Within DFT-r2SCAN, α-GaPO<sub>4</sub> (at 16 GPa) is found to have a volume of 10.1 Å³/atom. Experimentally, GaPO4 (P3121) at ambient pressure has a volume of 12.60 Å³/atom (173 K, diffraction).

Within DFT-PBEsol, ScInAl2N4 (space group Aem2) is found to have a volume of 12.5 Å³/atom.

Within SevenNet-0 (machine-learned potential), SnSi3O8 (space group C2/m) (+1% biaxial strain in the (100) plane) is found to have a volume of 9.2 Å³/atom.

Within MACE-MPA-0 (machine-learned potential), CaCu5-type YNi<sub>5</sub> (+2% isotropic strain within the (0001) plane) is found to have a volume of 14.0 Å³/atom. Experimentally, unstrained YNi5 (P6/mmm) has a volume of 13.65 Å³/atom (diffraction).

α-NaS (-1% isotropic strain within the (0001) plane) was studied in DFT-PBE, where its volume equals 22.5 Å³/atom. As measured, unstrained NaS (R-3m) has a volume of 26.23 Å³/atom (diffraction).

AlW<sub>7</sub> (space group P2/m, No. 10) was studied in GFN1-xTB (tight binding), where its volume equals 16.6 Å³/atom.

Ca<sub>6</sub>AuGa (space group C2/m, No. 12) was studied in DFT-PBE, where its volume equals 33.3 Å³/atom.

calcite-type SrCO<sub>3</sub> (space group R-3c, No. 167) ([1-100] axis strained uniaxially by +3%) was studied in DFT-r2SCAN, where its volume equals 14.5 Å³/atom. Experimentally, unstrained SrCO3 (Pnma) has a volume of 12.95 Å³/atom (diffraction).

Within PET-OMAD-S (machine-learned potential), CaCdGe (space group P-62m) is found to have a volume of 22.3 Å³/atom.

Within PET-OMAD-S+D3(BJ) (machine-learned potential), gamma-Ge<sub>3</sub>N<sub>4</sub> (space group Fd-3m, No. 227) is found to have a volume of 9.8 Å³/atom.

Within DFT-PBE, rock-salt VN (space group Fm-3m) is found to have a volume of 8.8 Å³/atom. As measured, it has a volume of 8.77 Å³/atom (diffraction).

Within DFT-r2SCAN, SnO<sub>2</sub> (space group P6<sub>2</sub>22, No. 180) (remark: doubtful) is found to have a volume of 22.7 Å³/atom. Experiment gives SnO2 (P42/mnm) a volume of 11.91 Å³/atom (diffraction).

Within DFT-PBE, beta-NaFeO2-type ZnGeN<sub>2</sub> ([010] axis strained uniaxially by -1.5%) is found to have a volume of 11.7 Å³/atom. As measured, unstrained ZnGeN2 (Pna21) has a volume of 11.40 Å³/atom (diffraction).

WMo<sub>7</sub>N<sub>8</sub> (space group P2/m, No. 10) ([100] axis strained uniaxially by +2%) was studied in MACE-MPA-0 (machine-learned potential), where its volume equals 10.0 Å³/atom.

Within DFT-PBEsol, NbRuMo<sub>2</sub> (space group Fm-3m, No. 225) is found to have a volume of 15.3 Å³/atom.

TiNi<sub>3</sub>GeSi<sub>3</sub> (space group Pm, No. 6) was studied in MACE-MPA-0 (machine-learned potential), where its volume equals 13.4 Å³/atom.